DFT results

We ran PET-OMat-S (machine-learned potential) on TiAg (P4/nmm) and found that its volume is 17.2 Å³ per atom. In the lab, TiAg (P4/mmm) shows a volume of 17.17 Å³/atom (diffraction).

When monoclinic CsCoF3 (cesium cobalt fluoride) (C2) is calculated with PBE+U, the volume is 17.4 Å³ per atom. In the lab, CsCoF3 (R-3m) shows a volume of 16.69 Å³/atom (diffraction).

We ran MACE-MPA-0 (machine-learned potential) on HfNb3O8 (Immm) (+1.2% biaxial strain in the (010) plane) and found that its volume is 12.6 Å³ per atom.

When rhombohedral PbGeSeTe (R3m) is calculated with GGA-PBE, the volume is 29.6 Å³ per atom.

When InGa2AlP4 (Pm) (+1.5% biaxial strain in the (010) plane) is calculated with GGA-PBE, the volume is 22.7 Å³ per atom.

When tetragonal intermetallic AgIn (P4/mmm) (+2.4% biaxial strain in the (001) plane) is calculated with revPBE+D3(BJ), the volume is 20.0 Å³ per atom.

We ran GGA-PBE on 6H-SiC (P63mc) and found that its volume is 10.5 Å³ per atom. In the lab, SiC (P63mc) shows a volume of 10.36 Å³/atom (6-layer polytype, diffraction).

When monoclinic In3GaP4 (indium gallium phosphide) (Cm) (-1% uniaxial strain along [001]) is calculated with GGA-PBEsol, the volume is 23.9 Å³ per atom.

When orthorhombic Pb3F5Br (Cmc2_1) (at 4.5 GPa) is calculated with LDA, the volume is 16.6 Å³ per atom.

When TiO2 (P42/nmc) (at 16 GPa) is calculated with rigid-ion Morse (force field) (remark: doubtful: it relaxed to a cell whose proportions differ from the given one's by over 8%), the volume is 10.3 Å³ per atom. In experiments on TiO2 (P42/mnm) at ambient pressure, the volume is 10.41 Å³/atom (diffraction).

When HfVSe4 (P21/c) is calculated with GGA-PBEsol, the volume is 21.3 Å³ per atom.

When Sb2STe2 (Cm) (at 3 GPa) is calculated with SevenNet-0+D3(BJ) (machine-learned potential), the volume is 26.7 Å³ per atom.

When orthorhombic CdGa2As2 (cadmium gallium arsenide) (Cmmm) is calculated with r²SCAN+D3(BJ), the volume is 20.2 Å³ per atom.

When monoclinic Pt3NiGeSi3 (Pm) (at 4 GPa) is calculated with GGA-PBE, the volume is 14.7 Å³ per atom.

We ran GGA-PBE on monoclinic Ti3MoSi3Ge (Pm) (+3% biaxial strain in the (001) plane) and found that its volume is 15.5 Å³ per atom.

When orthorhombic Ge2ZrSiO6 (Pmm2) is calculated with r²SCAN, the volume is 12.3 Å³ per atom.